Calculated properties

Sc2In2AlBN6 (Cm) / LDA / computed band gap: 1.30 eV
hexagonal boron nitride, under uniaxial strain of +2.4% in the [11-20] direction / rev-vdW-DF2 / volume: 9.2 Å³/atom; vs experiment: unstrained BN (P63/mmc): volume 9.04 Å³/atom (diffraction)
In2GaAs2P5 (R3m) / PET-OMat-S (machine-learned potential) / shear modulus (Hill average): 20.51 GPa / Young's modulus (Hill average): 54.61 GPa / elastic constant C11: 94.10 GPa / elastic constant C12: 66.56 GPa / elastic constant C13: 21.60 GPa / elastic constant C33: 87.76 GPa
Si3C2Ge (I-4m2), under uniaxial strain of -0.8% in the [110] direction / GGA-PBEsol / computed band gap: 0.00 eV
Al3P2As (P3m1), under +1.12% shear between [11-20] and [1-100] / PBE+D3 / hole mass (harmonic mean over directions): 0.362 m_e
In3GaSe4 (Cmmm), under uniaxial strain of +1.5% in the [001] direction / GGA-PBEsol / volume: 23.6 Å³/atom
Y2ScAlO6 (R-3) / GGA-PBEsol (remark: without LO-TO splitting) / highest zone-center phonon frequency: 714 cm-1
A15 Ta3Sn / GGA-PBEsol / volume: 18.2 Å³/atom; vs experiment: volume 18.36 Å³/atom (diffraction)